DFT results

HSE06 run on trigonal Sr2CN2F2 (P-3m1), +1% strain along [1-100], no Poisson relaxation finished: average nearest-neighbour interatomic distance = 1.959 Å, shortest Sr nearest-neighbour distance = 2.508 Å, largest Sr–ligand distance in the first coordination shell = 2.665 Å
PBEsol run on tetragonal In2LiNaTe4 (I-4) finished: volume = 35.2 A^3/atom
r2SCAN run on delafossite AgAlO2 (R-3m), +2.4% biaxial strain in the (10-10) plane finished: volume = 11.4 A^3/atom; vs experiment: unstrained AgAlO2 (P63/mmc): volume 11.09 Å³/atom (diffraction)
PBEsol run on rhombohedral TlSbF6 (R-3m) finished: lowest zone-center optical phonon frequency (negative if imaginary) = -31.08 1/cm, average electronic part of the relative permittivity = 2.463, directionally averaged long-wavelength refractive index = 1.569, birefringence (ne − no) = 0.027
MACE-MPA-0 (machine-learned potential) run on rhombohedral Zn3MnZr2 (R-3m) finished: B0 = 93 GPa
PBEsol run on tetragonal Ca2SeH2 (I4/mmm) finished: lowest zone-center optical phonon frequency (negative if imaginary) = 121.1 1/cm, average electronic part of the relative permittivity = 5.770, directionally averaged long-wavelength refractive index = 2.402, birefringence (ne − no) = 0.029
MACE-MPA-0 (machine-learned potential) run on CaAc2O4 (I4/mmm) finished: lowest zone-center optical phonon frequency (negative if imaginary) = -127.0 1/cm
r2SCAN run on Sn2Ge3C (Imm2) finished: B0 = 71 GPa